- silicon (Si) (space group R-3m), gallium on a lattice site, doped at 1 in 32, biaxially strained by -2.4% in the (111) plane: PW91 calculated maximum gap around the Fermi energy 0.218 eV, calculated ε(lowest unoccupied) − ε(highest occupied) 0.000 eV [lab value: undoped Si (diamond cubic, Fd-3m): band gap 1.12 eV (300 K, absorptance spectroscopy with Tauc analysis)]
- ordered Hf0.5Zr0.5SiC2 (space group Cm): PBEsol mass density 6.155 g/cm³, average nearest-neighbor distance 1.954 angstrom, length of lattice vector a 21.63 angstrom, lattice parameter b 3.291 angstrom, c-axis lattice parameter 5.804 angstrom, angle β between the conventional lattice vectors a and c 102.4 deg
- Ti2Si3C5 (space group P3m1): SevenNet-0 (machine-learned potential) B_0 211 GPa
- MgIn2Sn intermetallic (space group Cmmm): revPBE+D3 (remark: doubtful: it includes the strain energy of another functional's geometry) energy relative to the composition-weighted average of In3Sn and Mg3Sn in their Cmmm forms -58.28 meV/atom
- ZnHg2S2Se (space group P3m1): LDA (remark: doubtful: it includes the strain energy of another functional's geometry) ΔE_f -0.36 eV atom⁻¹
- molybdenum rhenium sulfide MoReS4 (space group Pmmn), nanosheet, 2 ML: PBE+D3(BJ) near-Fermi-level density of states (DOS, window half-width ≈ 0.2 eV) 0.455 states/eV per atom
- Cd3Zn3S5Te (space group P3m1), neutral sulfur vacancy (site 1 of 5), supercell size: 36 atoms: PBE mean radial shift ⟨Δr⟩ of the defect's first neighbours (negative if inward) 0.068 angstrom, maximum host-atom displacement 0.793 angstrom
- MgAl2O4 spinel (space group Fd-3m): PBEsol mass density 3.518 g/cm³, average nearest-neighbor distance 1.932 angstrom, length of lattice vector a 8.129 angstrom, mean interatomic distance between magnesium and its 4 nearest neighbouring atoms 1.949 angstrom [lab value: density 3.6 g/cm³, a = 8.085 Å (cubic spinel, ceramic, 300 K, powder XRD)]
- NaLuO2 (space group I41/amd): PBE ΔE_f -2.86 eV atom⁻¹
- MnZnOTe (space group P3m1), (11-20) surface, 5.9 Å film: PBE ionization energy 4.81 eV
- ordered Sn0.5Ge0.5Si2N4 (space group R3m), neutral nitrogen vacancy (next to 3 Si and 1 Sn), relative to the pure elements, supercell of 28 atoms: r2SCAN+rVV10 (remark: doubtful: it includes the strain energy of another functional's geometry) formation energy E_f 3.53 eV
- Pb2SSe (space group P4/mmm): LDA length of lattice vector a 4.203 angstrom, c-axis lattice parameter 5.940 angstrom, mass density 8.314 g/cm³, average nearest-neighbor distance 2.970 angstrom, shortest interatomic contact 2.970 angstrom
- Na3AgIn2 intermetallic (space group Fd-3m), cadmium at the silver position, 1 of 4 replaced: r²SCAN near-Fermi-level density of states (DOS, window half-width ≈ 0.4 eV) 0.334 states/eV per atom
- palladium diselenide (PdSe2) (space group Pa-3), (010) slab, t_film = 9.4 Å: PBE vacuum work function 4.85 eV [lab value: PdSe2 (puckered pentagonal layered, Pbca): work function 4.88 eV (film, 20 layers, Kelvin probe force microscopy)]
- InAl6 intermetallic, slab model of the (100) surface, ~14 Å thick ({221} of the parent cubic lattice), outermost Al replaced by Ga: PBEsol average nearest-neighbor distance 2.788 angstrom, separation of the outermost nuclei along the surface normal 13.66 angstrom, distance from a substituted site to the nearest host atom in the film 2.719 angstrom
- wurtzite indium nitride, sulfur at the nitrogen position, 1 of 18 replaced: PBE length of lattice vector a 3.617 angstrom, c-axis lattice parameter 5.866 angstrom, mean dopant–neighbour distance over the 4 closest atoms 2.528 angstrom, ΔV/V (per-atom volumes) 3.270 %